First-principles data

| compound | symmetry | system | method | remark | result | measured |
|---|---|---|---|---|---|---|
| Ti2W3CN4 | P3m1 | -1.5% biaxial strain in the (0001) plane | PET-MAD-S 1.6 (machine-learned potential) | - | energy relative to the unstrained cell 8.541 meV/atom; mean in-plane stress, positive in tension -9.284 GPa | - |
| GeSSe | #156 | +1% uniaxial strain along [1-100] | PET-MAD-S 1.6+D3(BJ) (machine-learned potential) | - | volume 21.2 Å³ per atom | - |
| Li2RhPtGa4 | R-3m | +2% biaxial strain in the (0001) plane | r2SCAN | - | density of states within about 0.2 eV of the Fermi level 0.328 states/eV per atom; energy relative to the unstrained cell 7.752 meV/atom; mean in-plane stress, positive in tension 4.300 GPa | - |
| monoclinic K2SnBr6 | - | -1% biaxial strain in the (001) plane | r2SCAN | - | longest distance from Sn to its first shell of neighbours 2.632 Å; strain normal to the (001) plane 1.105 % | - |
| In3Al3As2Sb4 | #8 | +1.5% uniaxial strain along [001] | PBE | - | calculated band gap 0.00 eV | - |
| Ba4MgZr5O15 | #65 | - | PBE | - | energy of formation -3.12 eV per atom | - |
| Mn2Ge2Se3Te | Pm | -2.4% uniaxial strain along [100] | LDA (VWN) | - | net moment 1.17 μB per atom | - |
| LiAgS2 | Pnnm | +1.5% uniaxial strain along [001] | optB88-vdW | - | calculated band gap 0.36 eV | - |
| B1 CaTe | - | - | PBEsol | - | calculated band gap 1.35 eV | optical gap = 4.1 eV |
| Ag2Se | #139 | +1% biaxial strain in the (001) plane, other dimensions held | PBE | - | lowest optical phonon at the zone centre (negative if imaginary) 15.53 cm⁻¹ | - |
| ordered Ba0.5Sr0.5Ti0.5Hf0.5O3 | #82 | - | PBEsol | - | volume 13.0 Å³ per atom | - |
| B2 MnPd | Pm-3m | - | PBE | doubtful | density of states within about 0.4 eV of the Fermi level 0.581 states/eV per atom | - |
| 4H-SiC | P63mc | +2.4% biaxial strain in the (0001) plane | PBE | without LO-TO splitting | top optical phonon 874 cm⁻¹ | unstrained SiC (3C (zinc blende), F-43m): highest zone-centre phonon = 797.5 cm⁻¹ (292 K, FTIR reflectance) |
| pyrochlore La2Ti2O7 | - | +3% biaxial strain in the (110) plane | r2SCAN | - | energy relative to the unstrained cell 22.94 meV/atom; mean in-plane stress, positive in tension 9.415 GPa | - |
| AgCu3O2 | R-3m | - | PBEsol | - | lattice constant a 5.604 Å; density 6.642 g/cm³; mean distance to the nearest neighbour 1.887 Å; shortest distance from Ag to its first shell of neighbours 2.192 Å; longest distance from Ag to its first shell of neighbours 2.192 Å | - |
| Fe5CuO8 | #166 | - | PBE | not the ground state | density 5.186 g/cm³; mean distance to the nearest neighbour 1.951 Å; lattice constant a 5.954 Å; lattice constant c 14.73 Å; mean distance from the Cu site to its 6 nearest neighbours 2.084 Å | - |
| rock-salt CdO | - | at 6 GPa | PBE | without LO-TO splitting | top optical phonon 269 cm⁻¹ | CdO (rocksalt, Fm-3m) at ambient pressure: highest zone-centre phonon = 262 cm⁻¹ (infrared measurements) |
| half-Heusler ZrCoBi | - | +3% biaxial strain in the (110) plane | LDA | - | hole mass (harmonic mean over directions) 0.375 m_e | - |
| ScIn2Al2N5 | C2/m | - | PBE | - | hole mass (harmonic mean over directions) 0.703 m_e | - |
| Ge2Bi2S5 | - | 2D form | r2SCAN | - | ionization potential 5.92 eV | - |
| MoSeTe | #186 | - | LDA | - | volume 22.1 Å³ per atom | - |
| Cd2AsI | - | 2D form | LDA | without LO-TO splitting | top optical phonon 231 cm⁻¹ | - |
| BaPb3 | #166 | - | PBE | - | density of states within about 0.4 eV of the Fermi level 0.515 states/eV per atom | - |
| IrNi2 | #140 | - | LDA | - | density of states within about 0.4 eV of the Fermi level 1.670 states/eV per atom; spin polarisation near the Fermi level -15.87 %; largest spin moment on one atom 0.333 μB | - |